Ag5 Cu1 Sn2 (Pmm2, No. 25) by PET-OMat-S (machine-learned potential) -> isotropic shear modulus μ (Hill approximation) 12.12 GPa, aggregate Young's modulus Y (VRH) 34.46 GPa, Poisson's ratio (Hill) 0.422, polycrystalline P-wave velocity 3.107 km s⁻¹, shear sound speed (polycrystalline) 1.139 km s⁻¹, Debye temperature from elastic constants 145.1 K
indium fluoride (Pm3̄m, No. 221) by PET-MAD-S 1.6 (machine-learned potential) -> isotropic shear modulus μ (Hill approximation) 37.10 GPa, aggregate Young's modulus Y (VRH) 99.03 GPa, elastic constant C11 245.4 GPa, elastic constant C12 27.02 GPa, elastic constant C44 14.31 GPa, Poisson's ratio (Hill) 0.335
Hg2 Se1 Te1 (P3m1, No. 156) by DFT-PBE (remark: doubtful) -> isotropic shear modulus μ (Hill approximation) 11.77 GPa, aggregate Young's modulus Y (VRH) 31.91 GPa, elastic constant C11 52.84 GPa, elastic constant C12 32.33 GPa, elastic constant C13 24.01 GPa, elastic constant C33 65.32 GPa
trigonal selenium by DFT-r2SCAN (remark: doubtful: it relaxed to a cell whose proportions differ from the given one's by over 8%) -> isotropic shear modulus μ (Hill approximation) 7.77 GPa, aggregate Young's modulus Y (VRH) 19.73 GPa, elastic constant C11 13.54 GPa, elastic constant C12 5.43 GPa, elastic constant C13 13.84 GPa; vs experimental value: shear modulus 6.46 GPa (gray), Young's modulus 23.4 GPa (hexagonal, isotropic average from single-crystal elastic constants, ultrasonics), C11 19.8 GPa (single crystal), C12 6.6 GPa (single crystal), C13 26.2 GPa (hexagonal, single crystal, 300 K)
ferroelectric lithium tantalate (R3c, No. 161) by DFT-PBEsol -> isotropic shear modulus μ (Hill approximation) 91.49 GPa, aggregate Young's modulus Y (VRH) 222.9 GPa, elastic constant C11 236.2 GPa, elastic constant C12 51.69 GPa, elastic constant C13 86.23 GPa; vs experimental value: shear modulus 92.02 GPa (trigonal, 298 K, Hill average of single-crystal elastic constants), Young's modulus 200 GPa (approximate value), C11 228 GPa (single crystal), C12 46.53 GPa (296 K, ultrasonic velocities), C13 83.58 GPa (296 K, ultrasonic velocities)
Al2 In1 P3 (I4̄m2, No. 119), in the unit cell of InAl₂As₃ by DFT-PBEsol -> isotropic shear modulus μ (Hill approximation) 38.41 GPa, aggregate Young's modulus Y (VRH) 90.73 GPa, elastic constant C11 104.7 GPa, elastic constant C12 9.74 GPa, elastic constant C13 28.71 GPa
Nb1 Si4 Ti1 W2 (Pmm2, No. 25) by PET-MAD-S 1.6 (machine-learned potential) (remark: doubtful: it relaxed to a cell whose proportions differ from the given one's by over 8%) -> isotropic shear modulus μ (Hill approximation) 84.78 GPa, aggregate Young's modulus Y (VRH) 216.8 GPa, Poisson's ratio (Hill) 0.278, polycrystalline P-wave velocity 5.777 km s⁻¹, shear sound speed (polycrystalline) 3.201 km s⁻¹, Debye temperature from elastic constants 425.1 K
SnSi6C7 (R3m) by PET-OMat-S (machine-learned potential) -> isotropic shear modulus μ (Hill approximation) 149.0 GPa, aggregate Young's modulus Y (VRH) 352.9 GPa, elastic constant C11 402.0 GPa, elastic constant C12 85.52 GPa, elastic constant C13 58.21 GPa, elastic constant C33 469.4 GPa